First-principles data

Sr2RuNbO6 (I4/m, no. 87) by MACE-MPA-0 (machine-learned potential) (remark: without LO-TO splitting) → highest zone-center phonon frequency 683 cm⁻¹
Si2HfCN2 (P3m1, no. 156) by GGA-PBE → density 6.781 g/cm³, mean distance to the nearest neighbour 2.006 Å, lattice constant a 2.974 Å, lattice constant c 17.57 Å, mean distance from the Si site to its 6 nearest neighbours 2.166 Å
ZrTiSiGe (Pm, no. 6), (001) in-plane biaxial strain of +1.5% by GGA-PBEsol → density of states within about 0.2 eV of the Fermi level 0.278 states/eV per atom, energy relative to the unstrained cell 5.238 meV/atom, mean in-plane stress, positive in tension 3.707 GPa
MgCd2S3 (Imm2, no. 44), keeping the MgCd2Se3 lattice by GGA-PBEsol (remark: without LO-TO splitting) → highest zone-center phonon frequency 263 cm⁻¹
LaTi2SbO6 (Cm), at 16 GPa by SCAN → calculated band gap 0.00 eV
CuInF4 (C2/m), -2.4% biaxial strain in the (001) plane by GGA-PBEsol → volume 13.6 Å³ per atom
Mg3Al (Pm-3m) by CHGNet 0.3.0 (machine-learned potential) → volume 20.8 Å³ per atom
SrRuS3 (Pm-3m, no. 221) by GGA-PBE → density 4.412 g/cm³, mean distance to the nearest neighbour 2.572 Å, lattice constant a 4.751 Å, mean distance from the S site to its 2 nearest neighbours 2.375 Å
Cs2Ge2Cl3Br3 (Cm, no. 8), (001) in-plane biaxial strain of -1.2% by LDA → volume 29.0 Å³ per atom
CsCl-type lead selenide by GFN1-xTB (tight binding) → volume 22.7 Å³ per atom [experimental value: PbSe (Fm-3m): volume 28.71 Å³/atom (diffraction)]
MoWS4 (P-6m2, no. 187), (0001) in-plane biaxial strain of +1% by PET-MAD-S 1.6+D3(BJ) (machine-learned potential) → energy relative to the unstrained cell 3.478 meV/atom, mean in-plane stress, positive in tension 3.047 GPa
zirconium titanate (I4_1/amd, no. 141), (100) in-plane biaxial strain of +0.5% by LDA → hole mass (harmonic mean over directions) 2.946 m_e
YNbCoAu (Amm2), +0.75% uniaxial strain along [001] by SevenNet-l3i5 (machine-learned potential) → energy relative to the unstrained cell 0.087 meV/atom, uniaxial stress, positive in tension 0.187 GPa
nickel bromide (R-3m, no. 166), (0001) in-plane biaxial strain of +0.8% by LDA → largest spin moment on one atom 1.338 μB [experimental value: unstrained NiBr2 (R-3m): ordered moment 2 μB (for Ni)]
Ruddlesden–Popper Ca3Mn2O7 (Cmc2_1, no. 36), uniaxially strained by -1.5% along [001] by r²SCAN → net magnetic moment 0.50 μB per atom
LaYAl2O6 (I-42m) by PBE0@PBE → calculated band gap 6.15 eV
titanium nitride by GGA-PBE → elastic constant C44 163.8 GPa, Poisson's ratio (Hill average) 0.226, longitudinal speed of sound in a polycrystal 9.907 km/s, transverse speed of sound in a polycrystal 5.897 km/s, elastic Debye temperature 914.8 K [experimental value: C44 163 GPa (cubic), Poisson's ratio 0.222 (ceramic, hot isostatically pressed at 180 MPa, about 99.3% dense, vibrating discs), longitudinal speed of sound 9.4 km/s (Brillouin scattering), transverse speed of sound 5.72 km/s (Brillouin scattering), Debye temperature 636 K (B1, calorimetric, computed per mole of metal atoms only, low-temperature specific heat)]
Zn2SeTe (P3m1, no. 156) by GGA-PBEsol → lowest optical phonon at the zone centre (negative if imaginary) 41.64 cm⁻¹
MgZnO2 (C2/c, no. 15) by GGA-PBEsol → volume 9.5 Å³ per atom
BaSr2O3 (P-3m1), -3% uniaxial strain along [0001], other dimensions held by GGA-PBEsol → mean distance to the nearest neighbour 2.583 Å, shortest distance from Ba to its first shell of neighbours 2.672 Å, longest distance from Ba to its first shell of neighbours 2.672 Å
cubic cadmium fluoride, keeping the CaF2 lattice by GGA-PBE → mean distance to the nearest neighbour 2.386 Å, mean distance from the Cd site to its 8 nearest neighbours 2.386 Å
MnAlO3 (P-1, no. 2) by MACE-MPA-0 (machine-learned potential) → volume 9.9 Å³ per atom
WPt6Al6 (Cm, no. 8), (001)-plane biaxial strain: -3%, cell clamped out of plane by GGA-PBEsol → mean distance to the nearest neighbour 2.484 Å, shortest distance from W to its first shell of neighbours 2.571 Å, longest distance from W to its first shell of neighbours 3.290 Å
MgGeZn2O4 (Pm, no. 6) by MACE-MPA-0 (machine-learned potential) (remark: without LO-TO splitting) → highest zone-center phonon frequency 558 cm⁻¹
WC-type molybdenum mononitride, uniaxially strained by -1% along [1-100] by GGA-PBEsol → density of states within about 0.2 eV of the Fermi level 0.530 states/eV per atom, mean Fermi velocity 6.442 10⁵ m/s, energy relative to the unstrained cell 1.756 meV/atom, uniaxial stress, positive in tension -5.671 GPa
NiCoSn2 (P6/mmm, no. 191) by MACE-MPA-0 (machine-learned potential) → volume 17.1 Å³ per atom
Hg6SeTe5 (P3m1) by HSE → calculated band gap 0.00 eV
IrCuAl (P3m1, no. 156), pressurized to 9 GPa by MACE-MPA-0 (machine-learned potential) → volume 13.1 Å³ per atom
Ba2PbSnH8 (P4mm, no. 99) by PBE+D3(BJ) → lattice constant a 4.243 Å, lattice constant c 10.16 Å, density 5.523 g/cm³, mean distance to the nearest neighbour 2.251 Å
Mg6S3Se2Te (Cm) by r²SCAN (remark: doubtful: it includes the strain energy of another functional's geometry) → formation energy -1.47 eV per atom
antimony trisulfide (C2/m, no. 12), (001)-plane biaxial strain: +3%, cell clamped out of plane by PBE0@PBE → calculated band gap 1.96 eV [experimental value: unstrained Sb2S3 (orthorhombic, Pnma): band gap 1.72 eV (298 K, direct)]
Be2Zn3S3Se2 (R3m, no. 160), (0001) in-plane biaxial strain of -1.5% by PET-OMAD-S (machine-learned potential) → volume 18.0 Å³ per atom